orthorhombic ordered Hf<sub>0.5</sub>Ti<sub>0.5</sub>N (Pmmn) by PBEsol => density of states within about 0.2 eV of the Fermi level 0.358 states/eV per atom, shear modulus (Hill average) 178.3 GPa, Young's modulus (Hill average) 440.9 GPa, Poisson's ratio (Hill average) 0.236, longitudinal speed of sound in a polycrystal 7.145 km/s, transverse speed of sound in a polycrystal 4.199 km/s
Li2YScS4 (P2/m) by r²SCAN => energy of formation -2.1 eV per atom
Si5C4Ge (I-4m2) by PET-MAD-S 1.6 (machine-learned potential) => elastic constant C44 108.0 GPa, Poisson's ratio (Hill average) 0.257, Vickers hardness (empirical estimate) 15.90 GPa, longitudinal speed of sound in a polycrystal 9.419 km/s, transverse speed of sound in a polycrystal 5.387 km/s, elastic Debye temperature 779.5 K
tetragonal RbBr<sub>2</sub> (I4/mmm) by PBEsol (remark: without LO-TO splitting) => top optical phonon 227 cm⁻¹
monoclinic Pb<sub>3</sub>Zn<sub>2</sub>S<sub>5</sub> (C2/m) by r²SCAN => volume 25 Å³ per atom
rhombohedral FeRhF<sub>6</sub> (R-3) by LDA => largest spin moment on one atom 3.902 μB
rhombohedral WSSe (R3m) by HSE06+D3(BJ) => theoretical band gap 1.2 eV [observed: WSSe (R3m): optical gap = 1.84 eV (film, 1 layer, photoluminescence band centre)]
HfTiGe2C4 (P3m1) by r²SCAN (remark: doubtful) => mean electron mass 0.76 electron masses